| Formula | Symmetry | Functional | Remark | Volume [Å³ per atom] | lab value |
|---|---|---|---|---|---|
| ordered In0.75Al0.25Sb | Cm, no. 8 | DFT-PBE | - | 35 | - |
| 1T-CoTe2 | - | PBE+D2 | - | 23 | CoTe2 (Pnnm): volume = 21.60 Å³/atom (diffraction) |
| V3Al3BiSb2 | C2, no. 5 | DFT (LDA) | - | 17 | - |
| NbW2CrP2 | P4mm, no. 99 | DFT-r2SCAN | - | 15 | - |
| BaSrHf2O6 | Amm2 | MACE-MPA-0 (machine-learned potential) | - | 14 | - |
| Hf4Ti2SiGeO16 | Pmmm, no. 47 | AM05 | - | 11 | - |
| ZrMoN2 | P-6m2, no. 187 | PET-OMAD-S (machine-learned potential) | - | 11 | - |
| ordered GaAs0.75P0.25 | P-43m, no. 215 | WC | - | 22 | - |
| LaYSc2O6 | Pmn2_1, no. 31 | SevenNet-0 (machine-learned potential) | - | 13 | - |
| Si2N2O | Cmc2_1, no. 36 | DFT-PBEsol | - | 12 | volume = 11.81 Å³/atom (diffraction) |
| HfPtGe2 | Pmn2_1, no. 31 | PET-MAD-S 1.6 (machine-learned potential) | - | 18 | - |
| Li2PbO3 | C2/c, no. 15 | DFT-PBE | - | 11 | - |
| NbSe2 | R-3m, no. 166 | DFT (LDA) | - | 21 | NbSe2 (P-6m2): volume = 21.56 Å³/atom (diffraction) |
| Sc3Ga5BAl3N12 | P31m, no. 157 | DFT (LDA) | - | 11 | - |
| zinc blende AgBr | - | DFT-PBE | - | 31 | AgBr (Fm-3m): volume = 24.07 Å³/atom (diffraction) |
| FeCo | R-3m, no. 166 | EAM (force field) | - | 11 | FeCo (Pm-3m): volume = 11.66 Å³/atom (diffraction) |
| ordered Sb2Se0.5Te2.5 | C2/m, no. 12 | PET-OMat-S+D3(BJ) (machine-learned potential) | - | 31 | - |
| TlAlPAs | P3m1, no. 156 | PET-OMat-S+D3(BJ) (machine-learned potential) | - | 25 | - |
| In2Ga3BAl2P8 | Pm, no. 6 | PET-MAD-S 1.6 (machine-learned potential) | - | 20 | - |
| Si2GeC | P-4m2, no. 115 | DFT (LDA) | - | 15 | - |
| LuVS4 | I4_1/amd, no. 141 | DFT-PBEsol | - | 22 | - |
| ThCr2Si2-type BaRu2As2 | - | PET-MAD-S 1.6 (machine-learned potential) | - | 21 | - |
| Hf4Ni4Pb3Si | P-43m | SevenNet-0 (machine-learned potential) | - | 19 | - |
| ordered AlSb0.5As0.5 | P-4m2, no. 115 | DFT-PBE | - | 27 | - |
| ordered Al0.75Ga0.25N | Cm, no. 8 | DFT-r2SCAN | - | 11 | - |
| zinc blende CdSe | F-43m, no. 216 | PET-OMat-S+D3(BJ) (machine-learned potential) | - | 29 | CdSe (P63mc): volume = 28.05 Å³/atom (diffraction) |
| GeSb2Te4 | R3m, no. 160 | rev-vdW-DF2 | - | 31 | - |
| HfZrTiGeO8 | I-4, no. 82 | DFT-r2SCAN | - | 11 | - |
| ReSTe | R3m, no. 160 | r2SCAN+rVV10 | - | 21 | ReSTe (F-43m): volume = 21.19 Å³/atom (diffraction) |
| CsO | Immm, no. 71 | DFT-PBEsol | - | 25 | volume = 26.11 Å³/atom (diffraction) |
| MnNiTiO4 | Imma, no. 74 | rigid-ion Morse (force field) | not the ground state | 11 | - |
| cubic diamond (C) | - | PET-OMAD-S (machine-learned potential) | - | 6 | volume = 5.67 Å³/atom (303 K, diffraction) |